Relaxed structures from a DFT study of interstitial B in ZnO (P63mc)

They can include metastable forms, forms that only their symmetry keeps from distorting, and reference structures, such as a clean host or a free molecule. Many lattices were held, and may come from another functional.

A supercell with the defect (1 B, 36 O and 36 Zn atoms, charge +3), relaxed in r2SCAN:
73
Lattice="9.7223 0 0 4.8612 8.4198 0 0 0 10.4402" pbc="T T T"
Zn 6.433 1.899 0
Zn 12.963 7.397 0
Zn 8.079 4.679 0.082
Zn 11.386 4.695 0.069
Zn 1.803 0.835 1.919
O 3.324 1.928 1.92
O 6.494 7.374 1.923
O 6.449 1.901 2
O 11.329 4.644 2.04
O 4.858 4.664 1.967
O 12.973 7.424 1.987
O 9.724 7.483 1.976
O 8.132 4.628 2.052
Zn 7.948 0.85 2.365
Zn 4.85 0.91 2.612
O 9.84 1.65 2.606
Zn 3.255 3.759 2.63
Zn 6.464 3.771 2.618
Zn 4.875 6.505 2.614
Zn 8.131 6.527 2.618
Zn 11.322 6.531 2.613
Zn 9.738 3.786 2.717
B 9.877 1.172 3.924
O 8.631 0.95 4.527
O 1.326 0.996 4.629
O 4.782 0.963 4.589
O 3.199 3.75 4.602
O 6.489 3.766 4.594
O 4.877 6.542 4.585
O 8.08 6.631 4.591
O 11.371 6.647 4.588
O 9.705 3.821 4.699
Zn 3.139 1.898 5.189
Zn 4.83 4.683 5.213
Zn 8.041 4.789 5.239
Zn 11.37 4.787 5.238
Zn 9.723 7.505 5.234
Zn 13.011 7.471 5.243
Zn 6.227 2.015 5.289
Zn 6.457 7.452 5.278
Zn 9.556 2.348 5.864
O 3.195 1.854 7.167
O 6.501 1.867 7.184
O 4.869 4.65 7.179
O 8.108 4.665 7.209
O 11.339 4.695 7.205
O 6.479 7.489 7.237
O 9.727 7.483 7.194
O 12.967 7.496 7.193
O 9.707 1.894 7.657
Zn 4.839 0.927 7.793
Zn 3.237 3.747 7.798
Zn 4.847 6.511 7.805
Zn 8.119 6.55 7.828
Zn 11.345 6.567 7.845
Zn 1.698 0.876 7.938
Zn 7.987 0.854 7.944
Zn 6.484 3.759 7.86
Zn 9.737 3.977 8.022
O 4.886 0.915 9.761
O 6.494 3.745 9.824
O 3.23 3.772 9.77
O 4.84 6.515 9.77
O 8.143 6.504 9.797
O 11.336 6.529 9.814
O 8.068 0.899 9.945
O 1.659 0.9 10.017
Zn 9.712 1.871 10.005
O 9.734 3.77 9.962
Zn 3.362 1.945 10.357
Zn 4.856 4.662 10.433
Zn 6.486 7.321 10.361
Zn 9.73 7.477 10.434

A supercell with the defect (1 B, 96 O and 96 Zn atoms, charge +3), relaxed in r2SCAN:
193
Lattice="12.9631 0 0 6.4815 11.2264 0 0 0 15.6603" pbc="T T T"
Zn 11.343 4.679 0.013
Zn 14.603 4.694 0.006
Zn 12.972 7.485 0.001
Zn 1.833 0.838 1.876
O 3.348 1.935 1.897
O 8.114 10.186 1.902
O 6.488 1.877 1.978
O 9.69 1.905 1.982
O 11.371 4.635 2.007
O 14.573 4.65 1.995
O 4.867 4.681 1.978
O 8.101 4.675 1.984
O 6.483 7.455 1.965
O 9.734 7.457 1.977
O 12.97 7.478 1.986
O 16.206 7.466 1.982
O 17.84 10.233 1.958
O 11.342 10.287 1.973
O 14.597 10.288 1.985
Zn 11.179 0.845 2.368
Zn 4.895 0.92 2.598
Zn 8.069 0.92 2.596
O 13.096 1.66 2.556
Zn 6.479 3.746 2.604
Zn 3.258 3.769 2.611
Zn 9.711 3.777 2.613
Zn 4.865 6.542 2.612
Zn 8.105 6.545 2.601
Zn 11.355 6.544 2.599
Zn 14.586 6.548 2.606
Zn 6.497 9.298 2.594
Zn 9.752 9.315 2.605
Zn 12.967 9.349 2.602
Zn 16.19 9.318 2.605
Zn 12.981 3.818 2.688
B 13.156 1.146 3.861
O 11.907 0.907 4.459
O 1.366 0.968 4.547
O 4.777 0.946 4.574
O 8.083 0.947 4.582
O 3.19 3.75 4.588
O 6.469 3.738 4.588
O 9.737 3.774 4.602
O 4.852 6.55 4.59
O 8.108 6.563 4.581
O 11.334 6.613 4.58
O 14.591 6.598 4.587
O 6.507 9.335 4.57
O 9.702 9.403 4.579
O 12.966 9.395 4.582
O 16.251 9.428 4.586
O 12.935 3.846 4.657
Zn 3.19 1.902 5.196
Zn 6.403 1.869 5.21
Zn 4.843 4.679 5.215
Zn 8.06 4.718 5.22
Zn 6.478 7.461 5.225
Zn 9.706 7.527 5.22
Zn 12.967 7.528 5.221
Zn 16.219 7.528 5.211
Zn 11.341 10.299 5.228
Zn 14.591 10.291 5.231
Zn 9.439 2.043 5.339
Zn 11.28 4.812 5.278
Zn 14.615 4.773 5.277
Zn 8.092 10.242 5.268
Zn 17.887 10.243 5.261
Zn 12.751 2.35 5.764
O 3.177 1.856 7.16
O 6.469 1.865 7.181
O 9.745 1.869 7.219
O 4.841 4.664 7.189
O 8.109 4.665 7.19
O 11.355 4.671 7.243
O 14.56 4.678 7.244
O 6.478 7.491 7.197
O 9.714 7.493 7.193
O 12.96 7.492 7.193
O 16.206 7.498 7.184
O 8.088 10.318 7.218
O 11.331 10.299 7.198
O 14.589 10.3 7.197
O 17.833 10.322 7.207
O 12.928 1.908 7.529
Zn 4.832 0.946 7.818
Zn 3.233 3.729 7.845
Zn 6.472 3.743 7.818
Zn 4.853 6.541 7.818
Zn 8.098 6.545 7.827
Zn 11.338 6.582 7.845
Zn 14.588 6.582 7.839
Zn 9.719 9.357 7.845
Zn 12.958 9.365 7.826
Zn 16.201 9.356 7.836
Zn 8.07 0.927 7.856
Zn 9.717 3.767 7.89
Zn 6.48 9.345 7.863
Zn 1.64 0.914 7.956
Zn 11.283 0.889 7.993
Zn 12.967 3.872 8.067
O 4.847 0.944 9.795
O 8.105 0.938 9.815
O 3.238 3.731 9.818
O 6.484 3.74 9.789
O 9.721 3.74 9.846
O 4.856 6.546 9.791
O 8.105 6.541 9.798
O 11.346 6.549 9.814
O 14.583 6.555 9.809
O 6.483 9.356 9.833
O 9.715 9.356 9.816
O 12.967 9.355 9.798
O 16.207 9.358 9.806
O 1.615 0.935 9.923
O 11.335 0.934 9.946
O 12.961 3.752 9.997
Zn 6.474 1.876 10.424
Zn 4.872 4.679 10.42
Zn 8.084 4.681 10.449
Zn 6.481 7.463 10.423
Zn 9.719 7.479 10.433
Zn 12.965 7.491 10.446
Zn 16.209 7.484 10.434
Zn 11.35 10.292 10.414
Zn 14.582 10.286 10.438
Zn 3.259 1.879 10.486
Zn 9.69 1.884 10.498
Zn 11.304 4.711 10.505
Zn 14.626 4.711 10.481
Zn 8.106 10.266 10.484
Zn 17.817 10.256 10.481
Zn 12.961 1.864 10.562
O 6.492 1.875 12.401
O 4.877 4.675 12.397
O 8.098 4.671 12.423
O 6.487 7.458 12.399
O 9.726 7.46 12.41
O 12.965 7.476 12.423
O 16.207 7.473 12.411
O 11.358 10.28 12.393
O 14.584 10.286 12.415
O 3.26 1.871 12.478
O 9.707 1.876 12.475
O 11.325 4.682 12.473
O 14.601 4.692 12.453
O 8.114 10.268 12.477
O 17.815 10.265 12.458
O 12.976 1.849 12.614
Zn 4.906 0.908 13.018
Zn 8.077 0.917 13.05
Zn 11.278 0.889 13.044
Zn 6.482 3.738 13.044
Zn 3.266 3.771 13.033
Zn 12.969 3.809 13.028
Zn 4.863 6.539 13.032
Zn 8.104 6.539 13.042
Zn 6.473 9.309 13.017
Zn 9.768 9.318 13.017
Zn 12.969 9.345 13.042
Zn 16.177 9.326 13.049
Zn 1.69 0.891 13.053
Zn 9.701 3.755 13.075
Zn 11.347 6.562 13.069
Zn 14.588 6.569 13.064
O 4.916 0.902 14.999
O 8.103 0.915 15.034
O 6.486 3.735 15.029
O 3.253 3.79 15.013
O 4.859 6.546 15.013
O 8.114 6.542 15.025
O 11.363 6.531 15.05
O 14.585 6.546 15.044
O 6.466 9.309 14.999
O 9.779 9.312 14.999
O 12.976 9.342 15.024
O 16.188 9.332 15.03
O 11.322 0.905 15.105
O 9.728 3.751 15.058
O 12.976 3.753 15.061
O 1.671 0.906 15.213
Zn 12.965 1.863 15.171
Zn 3.392 1.947 15.536
Zn 8.122 10.127 15.543
Zn 9.676 1.892 15.621
Zn 6.482 7.44 15.646
Zn 17.819 10.213 15.615
Zn 6.503 1.873 15.655
Zn 4.888 4.696 15.659
Zn 8.093 4.682 15.659
Zn 9.739 7.451 15.655
Zn 16.209 7.465 15.656
Zn 11.368 10.271 15.651
Zn 14.581 10.274 15.657

A supercell with the defect (1 B, 36 O and 36 Zn atoms, charge +3), relaxed in HSE06 with r2SCAN's correction to the forces for the k-mesh:
73
Lattice="9.7644 0 0 4.8822 8.4562 0 0 0 10.4873" pbc="T T T"
Zn 6.477 1.9 0.004
Zn 4.884 4.683 -0.001
Zn 9.777 7.506 -0.001
Zn 8.126 4.694 0.081
Zn 11.436 4.714 0.065
Zn 1.811 0.831 1.917
O 3.338 1.924 1.929
O 6.527 7.404 1.93
O 6.493 1.891 2.013
O 4.885 4.675 1.983
O 11.381 4.66 2.048
O 9.767 7.51 1.992
O 13.03 7.456 1.993
O 8.173 4.64 2.062
Zn 7.99 0.842 2.418
Zn 4.874 0.911 2.621
O 9.901 1.647 2.629
Zn 3.269 3.766 2.638
Zn 6.499 3.772 2.63
Zn 4.897 6.528 2.617
Zn 8.165 6.547 2.633
Zn 11.375 6.555 2.624
Zn 9.786 3.807 2.741
B 9.937 1.165 3.936
O 8.698 0.935 4.529
O 4.804 0.968 4.611
O 3.22 3.767 4.622
O 6.517 3.781 4.617
O 4.908 6.569 4.601
O 8.12 6.65 4.617
O 11.426 6.673 4.61
O 1.334 1.006 4.662
O 9.755 3.836 4.728
Zn 3.167 1.915 5.221
Zn 4.857 4.71 5.24
Zn 6.223 2.044 5.334
Zn 8.082 4.8 5.268
Zn 11.428 4.808 5.265
Zn 6.491 7.475 5.302
Zn 9.769 7.536 5.259
Zn 13.079 7.488 5.266
Zn 9.647 2.334 5.866
O 3.212 1.862 7.207
O 6.518 1.877 7.223
O 4.889 4.672 7.214
O 8.137 4.687 7.246
O 11.39 4.716 7.24
O 9.768 7.514 7.229
O 13.023 7.526 7.223
O 6.506 7.52 7.268
O 9.753 1.905 7.671
Zn 4.858 0.923 7.844
Zn 3.25 3.766 7.842
Zn 4.867 6.539 7.849
Zn 6.509 3.777 7.906
Zn 8.153 6.576 7.867
Zn 11.393 6.595 7.884
Zn 1.706 0.876 7.967
Zn 8.022 0.86 7.958
Zn 9.776 3.99 8.041
O 4.912 0.92 9.818
O 3.251 3.786 9.822
O 4.866 6.543 9.821
O 8.18 6.531 9.845
O 6.527 3.757 9.879
O 11.392 6.56 9.862
O 8.111 0.905 9.961
Zn 9.758 1.882 10.015
O 9.782 3.785 9.987
O 1.667 0.906 10.056
Zn 3.379 1.952 10.406
Zn 6.52 7.354 10.408
Zn 13.025 7.441 10.485

A supercell with the defect (1 B, 36 O and 36 Zn atoms, charge +3), relaxed in PBEsol with r2SCAN's correction to the forces for the k-mesh:
73
Lattice="9.708 0 0 4.854 8.4074 0 0 0 10.449" pbc="T T T"
Zn 6.438 1.892 0.005
Zn 12.951 7.397 0.004
Zn 9.723 7.466 0
Zn 8.076 4.669 0.08
Zn 11.376 4.69 0.066
Zn 1.808 0.824 1.928
O 3.323 1.923 1.918
O 6.487 7.356 1.924
O 6.444 1.891 2
O 8.122 4.614 2.048
O 11.314 4.634 2.036
O 4.853 4.653 1.97
O 12.955 7.412 1.988
O 9.71 7.466 1.978
Zn 7.931 0.84 2.416
Zn 4.845 0.904 2.614
O 9.837 1.656 2.613
Zn 3.249 3.75 2.633
Zn 6.456 3.758 2.621
Zn 4.866 6.493 2.618
Zn 8.12 6.507 2.623
Zn 11.306 6.516 2.617
Zn 9.726 3.775 2.718
B 9.879 1.168 3.932
O 8.627 0.932 4.523
O 1.347 0.988 4.643
O 4.778 0.96 4.589
O 3.2 3.746 4.603
O 6.487 3.762 4.594
O 4.879 6.528 4.586
O 8.076 6.618 4.594
O 11.362 6.64 4.589
O 9.701 3.824 4.698
Zn 3.141 1.897 5.196
Zn 4.831 4.675 5.223
Zn 11.366 4.787 5.246
Zn 9.716 7.495 5.241
Zn 13.003 7.456 5.25
Zn 6.204 2.024 5.307
Zn 8.036 4.782 5.251
Zn 6.455 7.436 5.286
Zn 9.569 2.354 5.86
O 3.194 1.847 7.172
O 6.484 1.862 7.195
O 4.861 4.639 7.185
O 8.09 4.654 7.218
O 11.324 4.684 7.211
O 6.468 7.469 7.242
O 9.712 7.466 7.199
O 12.947 7.475 7.196
O 9.695 1.883 7.647
Zn 4.829 0.917 7.808
Zn 3.231 3.735 7.808
Zn 4.838 6.496 7.818
Zn 8.106 6.534 7.839
Zn 7.976 0.848 7.936
Zn 1.697 0.867 7.943
Zn 6.47 3.747 7.876
Zn 11.326 6.551 7.857
Zn 9.72 3.96 8.021
O 4.888 0.911 9.773
O 6.489 3.738 9.837
O 3.233 3.767 9.778
O 4.838 6.507 9.781
O 8.139 6.493 9.806
O 11.327 6.523 9.824
O 8.064 0.898 9.931
O 1.666 0.896 10.014
Zn 9.707 1.864 10.012
O 9.727 3.762 9.962
Zn 3.364 1.942 10.365
Zn 4.856 4.657 10.447
Zn 6.485 7.311 10.371
